Calculated properties

r2SCAN+rVV10 predicts that Hf2Co2SiGe3 (space group No. 38) has an E_f of -0.35 eV/atom. AM05 gives Cd5ZnS3Se3 (space group No. 156) a direction-averaged hole mass mh (harmonic mean) of 0.268 m_e. DFT (LDA) gives K2NiF4-type Ca2GeO4 (space group I4/mmm) a mean atomic volume of 11.3 Å³/atom. Experimentally, Ca2GeO4 (Pnma) has a volume of 14.46 Å³/atom (295 K, diffraction). DFT (LDA) gives TaMnIrRh (space group I-4m2) a total magnetic moment per atom of 0.00 μB/atom. rVV10 predicts that C26H26Br2N2Se3 (space group No. 2) has a calculated electronic band gap of 0.85 eV. rVV10 predicts that C20H18F2N2O4 (space group No. 2) (P = 1 GPa) has a unit-cell parameter a of 7.369 angstrom, a cell length b of 10.77 angstrom, a c of 10.96 angstrom, a ρ of 1.688 g/cc, a mean nearest-neighbour (NN) spacing of 1.184 angstrom and a shortest O–neighbor distance in the first coordination shell of 1.045 angstrom. DFT (r2SCAN) predicts that K2BaPtO4 (space group No. 119) ((001) biaxial strain, ε∥ = +2%, ε⊥ = 0) has a R(589 nm) of 13.88 %, a RI at 589 nm of 1.247, an imaginary part of the refractive index at 589 nm of 0.862, a RI at 193 nm of 2.408 and an imaginary part of the refractive index at 193 nm of 0.788. DFT (r2SCAN) gives LaSc3O6 (space group Imm2) (+0.5% biaxial strain in the (010) plane) a mean atomic volume of 12.7 Å³/atom. HISS gives Ti3HfC3 (space group No. 63) a mean atomic volume of 11.9 Å³/atom. SCAN gives CaYPd4Si2P2 (space group P4mm) a calculated electronic band gap of 0.00 eV. rVV10 gives cobalt(II) telluride (space group No. 129) a density of electronic states g(E) within roughly 0.2 eV on either side of the Fermi level of 1.027 states/eV per atom and a mean Fermi velocity ⟨vF⟩ of 2.806 10⁵ m/s. DFT-PBEsol gives LuFeNS (space group No. 123) (remark: not the ground state) a bulk modulus B of 131 GPa. r2SCAN+rVV10 gives Mn3Co4Si (space group I4/mmm) an E_f of -0.34 eV/atom. HISS predicts that NiNb2S4Se2 (space group No. 12) (sheared by +3.6% between the [001] and [010] axes) has a calculated electronic band gap of 0.00 eV. BLYP gives Mg2Cd2SeTe3 (space group No. 38) (remark: doubtful: it includes the strain energy of another functional's geometry) an E_f of -0.84 eV/atom. DFT (r2SCAN) gives Zr3Nb4N7 (space group No. 166) (P = 6 GPa) a density of electronic states g(E) within roughly 0.4 eV on either side of the Fermi level of 0.395 states/eV per atom. DFT-PBEsol predicts that KRb5Ag2Br4 (space group C2/m) has an average electron effective mass of 0.67 m_e. HISS predicts that CeIrSn3 (space group I4mm) has a calculated electronic band gap of 0.00 eV. PET-OMAD-S (machine-learned potential) gives Sn2Hg2SeTe3 (space group No. 65) a Voigt–Reuss–Hill shear modulus of 18.39 GPa, a VRH-averaged elastic modulus E of 49.02 GPa, a Voigt-Reuss-Hill Poisson ratio ν_VRH of 0.333, a longitudinal sound velocity vl (polycrystalline) of 2.983 km/s, a S-wave velocity of the polycrystalline material of 1.493 km/s and a Debye temperature derived from elastic moduli of 164.8 K. HSE06+BSE gives SnZrO3 (space group No. 38) an index of refraction n at a wavelength of 589 nm accounting for electron-hole attraction of 2.609. r2SCAN+SOC gives Ta4AlW5 (space group No. 123) (+1.2% isotropic strain within the (100) plane) a density of electronic states g(E) within roughly 0.2 eV on either side of the Fermi level of 0.665 states/eV per atom. DFT (r2SCAN) predicts that SrTaNO2 (space group No. 46) (-4.5% isotropic strain within the (001) plane) has a calculated minimum direct band gap of 1.208 eV. In the lab, unstrained SrTaNO2 (I4/mcm) shows a band gap of 2.1 eV. DFT (r2SCAN) predicts that Ag2In2SnSb (space group No. 160) has a mean atomic volume of 25.1 Å³/atom. DFT (r2SCAN) predicts that FeCo15Ni4 (space group No. 123) (P = 7.5 GPa) has a unit-cell parameter a of 3.467 angstrom, a c of 17.31 angstrom, a ρ of 9.373 g/cc, a mean nearest-neighbour (NN) spacing of 2.437 angstrom, a shortest Fe–neighbor distance in the first coordination shell of 2.451 angstrom and a longest Fe–X distance (X = first-shell neighbor) of 2.484 angstrom.